formula & symmetry & method & remark & result & measured \\
\hline
tetragonal double perovskite GaSr₂SbO₆ & - & r2SCANh & - & calculated least direct gap 3.22 eV; density 6.36 g/cm³; energy above competing phases -17 meV/atom & density 6.22 g/cm³ (tetragonal) \\
NaDyCl4 & P-1 & hybrid DFT (HSE06) & 4f levels left out & calculated least direct gap 5.95 eV; calculated band gap with spin-orbit coupling 5.85 eV & - \\
strontium gallate (SrGa₂O₄) & P2₁/c, monoclinic & hybrid DFT (HSE06) & - & calculated least direct gap 4.93 eV; calculated band gap with spin-orbit coupling 4.93 eV & SrGa2O4 (phase not stated): optical gap 4.7 eV (optical absorption) \\
SrCuScTe3 & Cmcm & hybrid DFT (HSE06) & - & calculated least direct gap 1.24 eV & - \\
Sn₃BaS₄ & Pm, monoclinic & hybrid DFT (HSE06) & - & calculated least direct gap 1.27 eV & - \\
ordered MoTe₀.₅Se₁.₅ & P3m1, trigonal & HSE06+D3 & - & calculated least direct gap 1.60 eV; density 7.78 g/cm³; energy above competing phases 20 meV/atom & MoTe0.5Se1.5 (alloy, P63/mmc): optical gap 1.42 eV (1 layer, photoluminescence peak) \\
Ca2GaGeN & P21/m & hybrid DFT (HSE06) & - & calculated least direct gap 1.29 eV & - \\
ZrBaN₂ & P4/nmm, tetragonal & DFT (r2SCAN) & - & calculated least direct gap 1.47 eV & smallest direct gap 1.99 eV (298 K, diffuse reflectance) \\
Na₃GeTe₃ & P2₁/c, monoclinic & r2SCANh & - & calculated least direct gap 2.22 eV; calculated band gap with spin-orbit coupling 2.14 eV; density 3.89 g/cm³; energy above competing phases 8 meV/atom & Na3GeTe3 (monoclinic): density 3.91 g/cm³ (X-ray density) \\
ZrY₂O₅ & Pnma, orthorhombic & hybrid DFT (HSE06) & - & calculated least direct gap 4.61 eV & - \\
wurtzite-stannite CdCu₂SiSe₄ & - & hybrid DFT (HSE06) & - & calculated least direct gap 1.62 eV & - \\
KHoO2 & R-3m & hybrid DFT (HSE06) & 4f levels left out & calculated least direct gap 5.79 eV & - \\
ZnInAlTe4 & P2/m & hybrid DFT (HSE06) & - & calculated least direct gap 1.26 eV & - \\
CuY₂TlS₄ & Cmcm, orthorhombic & hybrid DFT (HSE06) & - & calculated least direct gap 2.19 eV; density 5.16 g/cm³; energy above competing phases -7 meV/atom & - \\
CoAs₂O₆ & P3̄1m, trigonal & hybrid DFT (HSE06) & - & calculated least direct gap 4.03 eV; calculated band gap with spin-orbit coupling 3.99 eV & - \\
KSmO2 & R-3m & hybrid DFT (HSE06) & 4f levels left out & calculated least direct gap 5.42 eV; calculated band gap with spin-orbit coupling 5.23 eV & - \\
MnK₂Te₂ & Ibam, orthorhombic & hybrid DFT (HSE06) & - & calculated least direct gap 3.33 eV & - \\
KN5 & Pnma & hybrid DFT (HSE06) & - & calculated least direct gap 7.53 eV & - \\
Sc₃YS₆ & P2₁/m, monoclinic & hybrid DFT (HSE06) & - & calculated least direct gap 1.53 eV & - \\
half-Heusler TiNiSn & F-43m & DFT (r2SCAN) & - & calculated least direct gap 1.36 eV & - \\
ordered Ga₀.₂Al₀.₈Sb & Imm2, orthorhombic & hybrid DFT (HSE06) & - & calculated least direct gap 1.79 eV; calculated band gap with spin-orbit coupling 1.35 eV & Ga0.2Al0.8Sb (alloy, F-43m): band gap 1.49 eV (300 K, cast ingot, p-type 8.6e17 to 2.8e18 cm-3, optical) \\
ordered AgGa₀.₅Al₀.₅S₂ & I4̄, tetragonal & hybrid DFT (HSE06) & - & calculated least direct gap 2.71 eV & - \\
Bi3AsSe3 & P21/m & hybrid DFT (HSE06) & - & calculated least direct gap 0.89 eV; calculated band gap with spin-orbit coupling 0.32 eV; density 7.20 g/cm³; energy above competing phases 46 meV/atom & - \\
monazite-type bismuth(III) phosphate & P2₁/c, monoclinic & hybrid DFT (HSE06) & - & calculated least direct gap 5.44 eV & - \\
H-LaBO3 & P21/m & hybrid DFT (HSE06) & - & calculated least direct gap 6.55 eV & - \\
γ-TeO2 & P212121 & hybrid DFT (HSE06) & - & calculated least direct gap 4.47 eV; calculated band gap with spin-orbit coupling 4.11 eV & TeO2 (alpha-TeO2 (paratellurite), P41212): smallest direct gap 3.79 eV (powder, diffuse reflectance spectroscopy); TeO2 (amorphous): optical gap 3.44 eV \\
ordered Hf₀.₇₅Ti₀.₂₅O₂ & P1̄, triclinic & DFT (r2SCAN) & - & calculated least direct gap 3.36 eV & - \\
Y4Zr3O12 & P-1 & r2SCAN0 & - & calculated least direct gap 7.14 eV; density 5.49 g/cm³; energy above competing phases -12 meV/atom & - \\
K₂WO₈ & R3̄c, rhombohedral & r2SCANh & - & calculated least direct gap 3.91 eV; calculated band gap with spin-orbit coupling 3.90 eV; density 3.95 g/cm³; energy above competing phases 299 meV/atom & - \\
Zn5Se4S & R3m & hybrid DFT (HSE06) & - & calculated least direct gap 2.46 eV; calculated band gap with spin-orbit coupling 2.32 eV & ZnS0.2Se0.8 (P63mc): band gap 2.84 eV (nanostructure, UV-vis absorption edge) \\
perovskite GaLuO₃ & Pnma, orthorhombic & hybrid DFT (HSE06) & - & calculated least direct gap 5.74 eV; calculated band gap with spin-orbit coupling 5.71 eV & - \\
CdGa4P4S & R3m & hybrid DFT (HSE06) & - & calculated least direct gap 2.41 eV & - \\